Simulation summary

According to r2SCAN meta-GGA, dibarium titanate (P2₁/c) (T/K = 300) has a median free path (heat carriers) of 13 nm, a median speed (heat carriers) of 2.1 km/s and a median lifetime (heat carriers) of 5.6 ps.
According to r2SCAN meta-GGA, monoclinic Cu2GeS3 (Cc) has a mean on site force constant (Cu) of 68 N/m, a mean on site force constant (Ge) of 211 N/m and a mean on site force constant (S) of 154 N/m.
According to r2SCAN meta-GGA, potassium lanthanum ferrocyanide (P-31c) has a static dielectric constant of 6.0.
At the HSE06+SOC level, CB electrons in ZnTaO₃ (P-1) shows a highest power factor over relaxation time (300 K) of 12 ×10¹⁰ W/(m K² s), a highest power factor over relaxation time (600 K) of 31 ×10¹⁰ W/(m K² s) and a highest power factor over relaxation time (900 K) of 51 ×10¹⁰ W/(m K² s).
According to r²SCAN+SOC, mobile holes (h⁺) in Rb₂Li₁₄Pb₃O₁₄ (Immm) has a Seebeck coefficient at 900 K (doping 1e+18 per cm³) of 863 μV/K, a Seebeck coefficient at 900 K (doping 1e+19 per cm³) of 664 μV/K, a Seebeck coefficient at 900 K (doping 1e+20 per cm³) of 466 μV/K and a Seebeck coefficient at 900 K (doping 1e+21 per cm³) of 271 μV/K.
According to r2SCAN meta-GGA, cubic zinc thioindate (T/K = 300) has a frequency below which heat is carried (50%) of 33 cm-1 and a frequency below which heat is carried (90%) of 94 cm-1.
According to r2SCAN meta-GGA, CaLu2O4 (Pnma) (at 300 K) has a median free path (heat carriers) of 16 nm, a median speed (heat carriers) of 2.6 km/s and a median lifetime (heat carriers) of 4.6 ps.
At the r²SCAN+SOC level, ordered CuTe₀.₅Se₁.₅ (Cc) (remark: The undoped crystal's own electrons and holes change the coefficient by 10 μV/K or more up to 10¹⁹ per cm³ at 600 K and up to 10²⁰ at 900 K, and the second set's often at heavier doping and lower temperature too. Those values hang on the gap, and on giving electrons and holes the same relaxation time. r2SCAN usually makes a gap too narrow. HSE06 gives these bands a gap of 0.97 eV) shows a undoped conductivity over relaxation time (300 K) of 0.00047 ×10¹⁸ per Ω m s, a undoped conductivity over relaxation time (600 K) of 0.093 ×10¹⁸ per Ω m s and a undoped conductivity over relaxation time (900 K) of 0.72 ×10¹⁸ per Ω m s.
At the r²SCAN+U level, MnAlCrO₄ spinel (Imma) shows a rms displacement at 298 K (Cr, a) of 0.058 Å, a rms displacement at 298 K (Cr, b) of 0.055 Å, a rms displacement at 298 K (Cr, c) of 0.057 Å, a rms displacement at 298 K (O, a) of 0.066 Å, a rms displacement at 298 K (O, b) of 0.068 Å and a rms displacement at 298 K (O, c) of 0.067 Å.
At the r2SCAN meta-GGA level, Cu₄Ga₃AlSe₈ (P1) shows an electronic permittivity of 8.77, an ionic permittivity of 2.25, a refractive index of 2.96, a birefringence of 0.009, a reflectance below the gap of 0.245 and an electronic polarisability of 60.0 Å³ per formula unit.
According to r²SCAN+SOC, SrMgSn (Pnma) (remark: The undoped crystal's own electrons and holes change the coefficient by 10 μV/K or more up to 10¹⁹ per cm³ at 300 K, up to 10²⁰ at 600 K and up to 10²⁰ at 900 K, and the second set's often at heavier doping and lower temperature too. Those values, of which some even have their sign reversed, hang on the overlap, and on giving electrons and holes the same relaxation time. r2SCAN can close a real gap. HSE06 gives these bands no gap) has a undoped carriers of each sign (300 K) of 1.2e+19 per cm³, a undoped carriers of each sign (600 K) of 4e+19 per cm³ and a undoped carriers of each sign (900 K) of 8.4e+19 per cm³.
According to r²SCAN+rVV10, AlPSe₄ (P-42c) has a rms displacement at 298 K (Al, c) of 0.156 Å, a rms displacement at 298 K (Al, perpendicular to c) of 0.134 Å, a rms displacement at 298 K (P, c) of 0.135 Å, a rms displacement at 298 K (P, perpendicular to c) of 0.122 Å, a rms displacement at 298 K (Se, c) of 0.163 Å and a rms displacement at 298 K (Se, perpendicular to c) of 0.144 Å.
At the r2SCAN meta-GGA level, HfZrSi2O8 (I-4m2) (at 300 K) shows a median free path (heat carriers) of 71 nm, a median speed (heat carriers) of 3.9 km/s and a median lifetime (heat carriers) of 16 ps.
At the HSE06+SOC level, mobile holes (h⁺) in cubic zirconium(IV) oxide shows a Seebeck coefficient at 600 K (doping 1e+18 per cm³) of 717 μV/K, a Seebeck coefficient at 600 K (doping 1e+19 per cm³) of 519 μV/K, a Seebeck coefficient at 600 K (doping 1e+20 per cm³) of 323 μV/K and a Seebeck coefficient at 600 K (doping 1e+21 per cm³) of 146 μV/K.
At the r²SCAN+U level, La2NiMnO6 (P21/c) (at 300 K) shows a lattice thermal conductivity within one 100 nm grain (a) of 3.2 W/(m K), a lattice thermal conductivity within one 100 nm grain (b) of 3.1 W/(m K) and a lattice thermal conductivity within one 100 nm grain (c) of 2.8 W/(m K).
According to HSE06 hybrid DFT, Ca₃Ga₂P₄ (C2/c) has an electronic permittivity of 8.19, a refractive index of 2.86, a birefringence of 0.189, a reflectance below the gap of 0.232 and an electronic polarisability of 33.8 Å³ per formula unit.
At the r2SCAN meta-GGA level, rhombohedral lanthanum aluminium oxide shows a strongest Raman line of 152 cm-1, a strongest Raman line percent of area of 92, a strongest Raman line efficiency of 130 ×10⁻⁹ per cm per sr, a total Raman efficiency of 140 ×10⁻⁹ per cm per sr and a mean electronic permittivity of 4.40. When LaAlO3 (R-3c) is measured, the electronic permittivity is 4.51 (perovskite, single crystal, FTIR reflectivity with factorized TO-LO fit).
At the HSE06+SOC level, holes in Pt5AlP (P4/mmm) shows a highest power factor over relaxation time (300 K) of 0.77 ×10¹⁰ W/(m K² s), a highest power factor over relaxation time (600 K) of 1.9 ×10¹⁰ W/(m K² s) and a highest power factor over relaxation time (900 K) of 2.5 ×10¹⁰ W/(m K² s).
At the r2SCAN meta-GGA level, La₂ScSbO₇ (Imma) shows a highest phonon frequency of 740 cm-1, a mean phonon frequency of 331 cm-1, a Debye temperature of the mean phonon frequency of 634 K, a widest phonon gap of 19 cm-1, a zero point energy of 61.5 meV/atom and an isochoric specific heat at 298 K of 0.390 J/(g K).
According to r2SCAN meta-GGA, gamma-molybdenum monocarbide (P-6m2) has a thermal pressure at 300 K (a) of 4.1 MPa/K, a thermal pressure at 300 K (b) of 4.1 MPa/K and a thermal pressure at 300 K (c) of 4.6 MPa/K.
According to r2SCAN meta-GGA, MgNb₄O₁₀ (P1) (T/K = 300) has a frequency below which heat is carried (50%) of 67 cm-1 and a frequency below which heat is carried (90%) of 178 cm-1.
According to r2SCAN meta-GGA, CdBeS₂ (Pmc2₁) has a rms displacement along one axis at 298 K (Cd) of 0.107 Å, a rms displacement along one axis at 298 K (Be) of 0.100 Å and a rms displacement along one axis at 298 K (S) of 0.090 Å.
According to r2SCAN meta-GGA, Sr₅W₃O₁₄ (Cc) (remark: signs depend on the cell's orientation) has a second-harmonic coefficient (d11) of 1.30 pm/V, a second-harmonic coefficient (d12) of 0.63 pm/V, a second-harmonic coefficient (d13) of 0.22 pm/V, a second-harmonic coefficient (d32) of 0.03 pm/V, a second-harmonic coefficient (d31) of 0.03 pm/V and a second-harmonic coefficient (d33) of 0.01 pm/V.
According to r2SCAN meta-GGA, aluminum(III) oxide (C2/m) has a highest phonon frequency of 969 cm-1, a highest longitudinal phonon frequency at gamma of 969 cm-1, a mean phonon frequency of 492 cm-1, a Debye temperature of the mean phonon frequency of 944 K, a widest phonon gap of 0 cm-1 and a zero point energy of 91.5 meV/atom. As measured, Al2O3 (R-3c) has a Debye temperature of 1026 K (from elastic constants, from Voigt-Reuss-Hill speeds of measured elastic constants).
According to r2SCAN meta-GGA, Ba₅LaO₆ (C2/m) has a percent change of axes for 1 percent of volume (a) of 0.32, a percent change of axes for 1 percent of volume (b) of 0.35 and a percent change of axes for 1 percent of volume (c) of 0.33.
At the r2SCAN meta-GGA level, tantalum diarsenide (C2/m) (remark: without LO-TO splitting) shows a highest zone-center phonon of 275 cm⁻¹. Experimentally, TaAs2 (C2/m) has a highest zone-centre phonon of 286 cm⁻¹ (by Raman scattering, on a single crystal).
According to r2SCAN meta-GGA, Sr₂CuFeO₃S (P4/nmm) (T/K = 300) has a median free path (heat carriers) of 5.1 nm, a median speed (heat carriers) of 2.6 km/s and a median lifetime (heat carriers) of 2.6 ps.
At the r2SCAN meta-GGA level, LiBa4CuO4(CO3)2 (I-42m) shows a rms displacement along one axis at 0 K (Li) of 0.112 Å, a rms displacement along one axis at 0 K (Ba) of 0.037 Å, a rms displacement along one axis at 0 K (Cu) of 0.038 Å, a rms displacement along one axis at 0 K (C) of 0.054 Å and a rms displacement along one axis at 0 K (O) of 0.066 Å.
According to r2SCAN meta-GGA, Ce₂(CN₂)N₂ (P-3m1) (remark: without LO-TO splitting) has a highest zone-center phonon of 2054 cm⁻¹.
According to HSE06+SOC, AgCuZnSnTe4 (I-4) has a undoped carriers of each sign (300 K) of 3.5e+16 per cm³, a undoped carriers of each sign (600 K) of 1.6e+18 per cm³ and a undoped carriers of each sign (900 K) of 8e+18 per cm³.
According to r2SCAN meta-GGA, BaZrGe₃O₉ (P-6c2) has an elastic constant (C11) of 141 GPa, an elastic constant (C12) of 60.2 GPa, an elastic constant (C13) of 75.2 GPa, an elastic constant (C33) of 175 GPa and an elastic constant (C44) of 38.7 GPa.
According to HSE06+SOC, CB electrons in K₂Ag₄S₃ (C2/m) has a Seebeck coefficient at 600 K (doping 1e+18 per cm³) of -456 μV/K, a Seebeck coefficient at 600 K (doping 1e+19 per cm³) of -263 μV/K and a Seebeck coefficient at 600 K (doping 1e+20 per cm³) of -104 μV/K.